1. cadmium sulfide [P63mc, #186]: PBEsol density 4.829 g/cm³, mean distance to the nearest neighbour 2.527 Å, lattice constant a 4.128 Å, lattice constant c 20.20 Å, mean distance from the Cd site to its 4 nearest neighbours 2.527 Å [experiment: CdS (greenockite, P63mc): density = 4.9 g/cm³ (298 K)]
2. CrAl3O6 [R3, #146]: PBEsol density 4.297 g/cm³, mean distance to the nearest neighbour 1.874 Å, lattice constant a 4.830 Å, lattice constant c 13.14 Å, mean distance from the Cr site to its 6 nearest neighbours 1.978 Å
3. Rb2CdHfTe4 [P-6m2, #187]: PBE density 4.695 g/cm³, mean distance to the nearest neighbour 3.000 Å, lattice constant a 5.070 Å, lattice constant c 15.45 Å, mean distance from the Te site to its first shell of neighbours 2.880 Å
4. In2AlNSb2 [I-4m2, #119]: PBEsol density 5.597 g/cm³, mean distance to the nearest neighbour 2.450 Å, lattice constant a 4.120 Å, lattice constant c 17.97 Å, mean distance from the N site to its 4 nearest neighbours 2.284 Å
5. BiAlS3 [R3c, #161]: PBEsol density 5.269 g/cm³, mean distance to the nearest neighbour 2.461 Å, lattice constant a 6.619 Å, lattice constant c 16.55 Å, mean distance from the S site to its 2 nearest neighbours 2.437 Å
6. HgGa2S4 [Aem2]: r²SCAN density 4.870 g/cm³, mean distance to the nearest neighbour 2.303 Å, lattice constant a 7.868 Å, lattice constant b 7.690 Å, lattice constant c 10.56 Å [experiment: HgGa2S4 (defect chalcopyrite, I-4): density = 5 g/cm³]
7. GeAs2S2Te2 [Imm2, #44]: PBE density 4.699 g/cm³, mean distance to the nearest neighbour 2.485 Å, lattice constant a 5.404 Å, lattice constant b 5.709 Å, lattice constant c 12.41 Å, mean distance from the As site to its first shell of neighbours 2.776 Å
8. KGaBr3 [R3c]: PBE density 3.641 g/cm³, mean distance to the nearest neighbour 2.875 Å, lattice constant a 7.671 Å, lattice constant c 18.71 Å, mean distance from the Ga site to its 6 nearest neighbours 2.738 Å
9. orthorhombic LaScO3 [Pnma]: PBE density 5.672 g/cm³, mean distance to the nearest neighbour 2.172 Å, lattice constant a 5.843 Å, lattice constant b 8.151 Å, lattice constant c 5.700 Å, mean distance from the Sc site to its 6 nearest neighbours 2.126 Å [experiment: density = 5.786 g/cm³ (perovskite, from unit-cell volume), a = 5.794, b = 8.095, c = 5.678 Å (295 K, on the paper's own axes)]
10. Sr2TiSnO6 [Fm-3m, #225], -0.8% [110] uniaxial strain: PBE density 5.607 g/cm³, mean distance to the nearest neighbour 2.140 Å, shortest distance from O to its first shell of neighbours 1.954 Å, longest distance from O to its first shell of neighbours 2.065 Å, mean transverse strain 0.209 %
11. La2TiFeO6 [P4/mmm]: LDA density 7.154 g/cm³, mean distance to the nearest neighbour 2.036 Å, lattice constant a 3.835 Å, lattice constant c 7.537 Å, mean distance from the Fe site to its 6 nearest neighbours 1.900 Å
12. Pd3HgC [Pm-3m]: PBE density 11.95 g/cm³, mean distance to the nearest neighbour 2.272 Å, lattice constant a 4.197 Å, mean distance from the Pd site to its 2 nearest neighbours 2.098 Å
13. MgZn5S6 [Cm]: PBE density 3.635 g/cm³, mean distance to the nearest neighbour 2.364 Å, lattice constant a 14.37 Å, lattice constant b 3.878 Å, lattice constant c 9.248 Å, β of the conventional cell 105.5 °
14. K3Au3Sb2 [R-3m, #166]: PBE density 6.295 g/cm³, mean distance to the nearest neighbour 3.066 Å, lattice constant a 6.319 Å, lattice constant c 21.78 Å, mean distance from the K site to its first shell of neighbours 3.846 Å [experiment: a = 6.198, c = 21.52 Å (diffraction)]
15. Y2CoAl8 [P4/mmm, #123]: PBE density 3.783 g/cm³, mean distance to the nearest neighbour 2.750 Å, lattice constant a 4.216 Å, lattice constant c 11.18 Å, mean distance from the Al site to its first shell of neighbours 2.905 Å
16. Ca3Ce3Sn2 [Pmmm]: PBEsol density 5.790 g/cm³, mean distance to the nearest neighbour 3.251 Å, lattice constant a 4.603 Å, lattice constant b 5.067 Å, lattice constant c 9.567 Å, mean distance from the Ce site to its 12 nearest neighbours 3.390 Å